Task: estimate the r2SCAN meta-GGA result for SrAg2Si2 (space group I4/mmm) (+2% biaxial strain in the (001) plane).
Answer: average volume per atom 20.7 A^3/atom
Experimentally, unstrained SrAg2Si2 (I4/mmm) has a volume of 20.11 Å³/atom (diffraction).

Task: estimate the r2SCAN meta-GGA result for Sc$_2$InGaN$_4$ (space group P2$_1$/m).
Answer: average volume per atom 11.2 A^3/atom

Task: estimate the PET-MAD-S 1.6 (machine-learned potential) result for Sr2Pd4As2SbP (space group P4mm) (+0.8% biaxial strain in the (100) plane).
Answer: average volume per atom 20.5 A^3/atom

Q: What does DFT (PBEsol) give for LiScN2I2 (space group P2_1/c, monoclinic)?
A: The average volume per atom is 27.0 A^3/atom.

Task: estimate the GFN1-xTB (tight binding) result for AlB$_5$As$_6$ (space group P-62m).
Answer: average volume per atom 17.4 A^3/atom

Task: estimate the PET-OMat-S (machine-learned potential) result for In$_5$Al$_3$N$_8$ (space group C2/m) (C2/m order with 58% unlike pairs).
Answer: average volume per atom 12.1 A^3/atom

Q: What does DFT (PBE) give for Ta$_2$V$_2$Rh$_3$Pd$_9$ (space group P-6m2)?
A: The average volume per atom is 15.0 A^3/atom.

Q: What does DFT (PBE) give for V6BiSb (space group P-6m2)?
A: The average volume per atom is 16.0 A^3/atom.

Q: What does PET-OMat-S (machine-learned potential) give for LaGa$_2$ (space group P6/mmm)?
A: The average volume per atom is 24.1 A^3/atom.
Measurements on it find a volume of 23.72 Å³/atom (293 K, diffraction).

Task: estimate the vdW-DF-cx result for MoRu (space group P-3m1).
Answer: average volume per atom 14.6 A^3/atom

Task: estimate the PET-MAD-S 1.6 (machine-learned potential) result for Al2AsSb (space group R3m).
Answer: average volume per atom 26.2 A^3/atom

Task: estimate the PET-OMAD-S+D3(BJ) (machine-learned potential) result for 2H-tungsten diselenide (space group P6$_3$/mmc) (at 6 GPa).
Answer: average volume per atom 17.6 A^3/atom
Experimentally, WSe2 (P63/mmc) at ambient pressure has a volume of 20.15 Å³/atom (diffraction).

Q: What does DFT (PBEsol) give for TiSi3C4 (space group P3m1)?
A: The average volume per atom is 11.0 A^3/atom.

Q: What does r2SCAN meta-GGA give for niobium(V) oxide (Nb$_2$O$_5$) (space group Pbam) (+0.5% uniaxial strain along [010])?
A: The average volume per atom is 17.2 A^3/atom.
Measurements on unstrained Nb2O5 (C2/c) find a volume of 11.91 Å³/atom (diffraction).

Task: estimate the DFT (PBE) result for Ba$_3$BPO$_3$ (space group P6$_3$/mmc) (+1% biaxial strain in the (0001) plane).
Answer: average volume per atom 23.7 A^3/atom
In the lab, unstrained Ba3BPO3 (P63/mmc) shows a volume of 22.13 Å³/atom (diffraction).

Task: estimate the MACE-MPA-0 (machine-learned potential) result for BaSrTi$_2$Se$_6$ (space group P4/mmm) (at 4 GPa).
Answer: average volume per atom 23.9 A^3/atom

Task: estimate the MEAM (force field) result for MnFe2Co4Ni5 (space group Pmmm) (at 12 GPa).
Answer: average volume per atom 10.7 A^3/atom

Q: What does SevenNet-0 (machine-learned potential) give for RuCoNiSi$_6$ (space group P3m1) (at 15 GPa)?
A: The average volume per atom is 12.8 A^3/atom.

Q: What does DFT (PBE) give for diamond-cubic germanium?
A: The average volume per atom is 24.8 A^3/atom.
As measured, it has a volume of 22.63 Å³/atom (diffraction).

Q: What does MACE-MPA-0 (machine-learned potential) give for Al$_4$PAs$_2$Sb (space group Pm)?
A: The average volume per atom is 23.9 A^3/atom.

Task: estimate the PET-OMat-S (machine-learned potential) result for CuMnSb (space group I-4m2).
Answer: average volume per atom 19.0 A^3/atom

Q: What does rev-vdW-DF2 give for VSnPtSe$_6$ (space group P3m1) (+1% biaxial strain in the (0001) plane)?
A: The average volume per atom is 22.7 A^3/atom.

Task: estimate the DFT-LDA result for GaAlAsSb (space group P3m1) (+1.2% uniaxial strain along [1-100]).
Answer: average volume per atom 25.4 A^3/atom

Task: estimate the TPSS result for Au$_2$NiSn (space group Fm-3m).
Answer: average volume per atom 16.8 A^3/atom

Q: What does DFT (PBEsol) give for Ti2Ni2GeSi (space group P21/m)?
A: The average volume per atom is 13.2 A^3/atom.

Q: What does PET-OMat-S (machine-learned potential) give for LiIn (space group Pm-3m)?
A: The average volume per atom is 19.8 A^3/atom.
In the lab, LiIn (Fd-3m) shows a volume of 19.53 Å³/atom (diffraction).

Q: What does DFT (PBEsol) give for Pt$_3$NiGe$_2$Si$_2$ (space group Pm) (+1.5% biaxial strain in the (001) plane)?
A: The average volume per atom is 15.0 A^3/atom.

Q: What does rVV10 give for SbTaS$_4$ (space group P-6m2)?
A: The average volume per atom is 21.8 A^3/atom.

Q: What does EAM (force field) give for FePtNi$_6$ (space group P4/mmm) (+1.5% biaxial strain in the (001) plane)?
A: The average volume per atom is 11.3 A^3/atom.

Q: What does MACE-MPA-0 (machine-learned potential) give for Ti$_2$N$_2$O (space group Cmc2$_1$)?
A: The average volume per atom is 16.9 A^3/atom.

Task: estimate the PET-MAD-S 1.6 (machine-learned potential) result for Ag$_2$CuAl (space group P3m1) (-0.8% uniaxial strain along [11-20]).
Answer: average volume per atom 15.4 A^3/atom

Q: What does PET-OMat-S (machine-learned potential) give for Ga3AlN4 (space group P-43m) (-2% biaxial strain in the (001) plane)?
A: The average volume per atom is 11.2 A^3/atom.